DFT results

HSE06 run on BaZnAsF in P4/nmm finished: bulk modulus K at the HSE06 level = 52 GPa, HSE06 shear modulus G = 31 GPa, Young's modulus calculated with HSE06 = 78 GPa; vs experiment: bulk modulus 56 GPa (powder, synchrotron XRD in a diamond anvil cell to 17.5 GPa)
HSE06 run on Mg5VO6 in C2/m finished: computed electronic band gap = 3.2 eV
r²SCAN run on MgNb2O6 in P2_1/c, (101) facet finished: r2SCAN energy change on adsorption of H2 without dissociation = -0.25 eV
r2SCAN+rVV10 run on spinel ZnIn2O4 in Fd-3m finished: K_0 = 161 GPa
r²SCAN run on YCu2 in Imma finished: K_0 = 87 GPa
HSE06 run on Ba3ZnON2 in P4/mmm finished: computed smallest valence-to-conduction band separation at the same k-point = 1.29 eV, computed fundamental gap including spin–orbit effects = 1.20 eV
r2SCAN+rVV10 run on Ca2HgSe3 in C2/c finished: atomic volume = 25 Å³/atom
r2SCAN+rVV10 run on Mg3CdTe4 in P-4m2, (100) surface, atoms: as cut finished: depth of the valence band maximum below the vacuum level in semilocal DFT = 5.20 eV, E_vac − E_CBM (semilocal DFT) = 2.75 eV